Simulation summary

Compound & Space group & System & Theory & Remark & Result & experiment \\
\hline
rubidium metaborate & R-3c & - & B3LYP & - & lattice constant a 13.269 Å; lattice constant c 8.076 Å & a = 13.157, c = 7.743 Å (293 K) \\
Swarts reagent & Ama2 & at the r2SCAN+rVV10 geometry & diffusion Monte Carlo & - & cohesive energy 3.80 eV per atom & cohesive energy 352 kcal/mol (298 K) \\
orthorhombic lithium gallium diselenide & - & - & AM05 & - & volume 23.5 Å³/atom & volume 22.98 Å³/atom (diffraction) \\
NaCrSi2O6 & C2/c & - & B3LYP & - & isotropic shear modulus 79.2 GPa; isotropic Young's modulus 197 GPa; isotropic Poisson's ratio 0.246; elastic constant C11 215 GPa; elastic constant C12 89.2 GPa; elastic constant C13 57.2 GPa & - \\
tetragonal lead(II) titanate & P4mm & - & HSE06 & - & energy of formation -2.39 eV/atom & formation enthalpy -1195 kJ/mol (298 K) \\
SrIn2As2 & P63/mmc & - & LAK & - & isotropic shear modulus 33.9 GPa; isotropic Young's modulus 82.1 GPa; isotropic Poisson's ratio 0.212; elastic constant C11 95.1 GPa; elastic constant C12 23.9 GPa; elastic constant C13 25.8 GPa & - \\
AlB2-type zirconium boride & P6/mmm & - & PBE0 & - & lattice constant a 3.159 Å; lattice constant c 3.522 Å & a = 3.169, c = 3.53 Å (hexagonal) \\
CdCl2-type nickelous iodide & R-3m & cell and atomic positions from r²SCAN+U+rVV10 & r2SCAN+U+rVV10 with independent particles and G0W0's gap, at long wavelengths & - & refractive index 2.41; birefringence 0.0967 & - \\
cubic perovskite rubidium trifluoromanganate & - & - & r2SCAN+D4, with HSE06's ε∞ & - & static permittivity 7.9 & static permittivity 7.1 (single crystal, infrared reflectivity at room temperature) \\
titanium carbosilicide MAX phase & - & - & PBEsol & - & net moment 0.00 μB/atom & - \\
calcite calcium carbonate & - & - & AM05, Reuss's bound, as under hydrostatic pressure & - & bulk modulus 72 GPa & bulk modulus 74.8 GPa (calcite, isotropic polycrystalline average) \\
antifluorite dilithium sulfide & Fm-3m & - & r2SCAN0 & - & calculated least direct gap 6.48 eV & - \\
Sc5Si3 & P63/mcm & - & rev-vdW-DF2 & - & lattice constant a 7.857 Å; lattice constant c 5.787 Å & a = 7.861, c = 5.812 Å (cell quoted from ICSD entry 23932) \\
skutterudite iridium triantimonide & - & structure relaxed at the r²SCAN level & r2SCAN with independent particles and HSE06's gap, where absorption reaches 1 per μm & - & calculated optical gap 0.78 eV & - \\
B6P & R-3m & - & HSE06 & - & lattice constant a 5.966 Å; lattice constant c 11.794 Å & a = 5.99, c = 11.84 Å (rhombohedral) \\
NbIr & P4/mmm & - & optB86b-vdW & - & isotropic shear modulus 111 GPa; isotropic Young's modulus 293 GPa; isotropic Poisson's ratio 0.321; elastic constant C11 455 GPa; elastic constant C12 143 GPa; elastic constant C13 201 GPa & Young's modulus 268 GPa (L1_0) \\
K2Si4O9 & P63/m & - & PBEsol & - & lattice constant a 6.615 Å; lattice constant c 9.574 Å & a = 6.612, c = 9.51 Å (diffraction) \\
barium titanium germanate & Cmm2 & - & PBE & - & volume 16.4 Å³/atom & volume 15.61 Å³/atom (diffraction) \\
B1 rubidium bromide & - & - & PBE+D3 & - & isotropic shear modulus 6.80 GPa; isotropic Young's modulus 17.5 GPa; isotropic Poisson's ratio 0.290; elastic constant C11 34.8 GPa; elastic constant C12 3.4 GPa; elastic constant C13 3.4 GPa & shear modulus 6.46 GPa, Young's modulus 16.71 GPa (NaCl structure, polycrystal, 298 K, Voigt-Reuss-Hill average of single-crystal constants, from single-crystal elastic constants), Poisson's ratio 0.298 (NaCl structure, polycrystal, 298 K, Voigt-Reuss-Hill average of single-crystal constants, from single-crystal elastic constants), C11 31.4 GPa (NaCl type, single crystal, 298 K), C12 5 GPa (cubic, single crystal, 300 K) \\
europium diselenide & I4/mcm & - & HSEsol & - & lattice constant a 6.317 Å; lattice constant c 7.756 Å & a = 6.396, c = 7.859 Å (tetragonal, single crystal, 273 K, single-crystal X-ray diffraction) \\
CdI2-type manganous iodide & - & - & LDA & - & lattice constant a 3.987 Å; lattice constant c 6.549 Å & a = 4.14 Å (CdI2 type) \\
TlBiTe2 & R-3m & - & OFR2 & - & energy of formation -0.33 eV/atom & - \\
Fe7C3 & Pnma & - & B3LYP & it relaxed far from the starting structure & energy of formation 0.38 eV/atom & - \\
Tl2Hg3Te4 & C2/c & at the r2SCAN+rVV10 geometry & G0W0 from PBE & - & calculated band gap 1.22 eV & optical gap 0.9 eV (at an unstated temperature) \\
Ba3GeS5 & Pnma & at the r2SCAN+rVV10 geometry & B3LYP & - & calculated band gap 3.49 eV & band gap 3.0 eV (orthorhombic, single crystal) \\
diamond cubic Si & Fd-3m & - & BLYP & - & longitudinal speed of sound 8.60 km/s; transverse speed of sound 5.38 km/s; Debye temperature 635 K & longitudinal speed of sound 8.98 km/s (cubic, 0 K), transverse speed of sound 5845 m/s (diamond, 298 K), Debye temperature 640 K \\
Ni2TiAl & Fm-3m & - & PET-OMATPES (a learned potential that was trained on r2SCAN), at its own relaxed structure and not DFT's & - & volume 12.5 Å³/atom & - \\
antifluorite Be2B & Fm-3m & - & PBE & - & elastic constant C33 263 GPa; elastic constant C44 135 GPa; elastic constant C66 135 GPa & - \\
α-lithium zinc orthophosphate & - & - & B3LYP & - & calculated band gap 6.42 eV & - \\
millerite (nickel sulphide) & - & - & r2SCAN+rVV10 & in its own antiferromagnetic order & net moment 0.00 μB/atom & - \\
Sm2Mn3Sb4S12 & C2/m & - & LDA & in its own antiferromagnetic order; 4f moments left out & net moment 0.00 μB/atom & - \\
rynersonite (calcium metatantalate) & - & - & HSEsol & - & calculated least direct gap 5.14 eV & - \\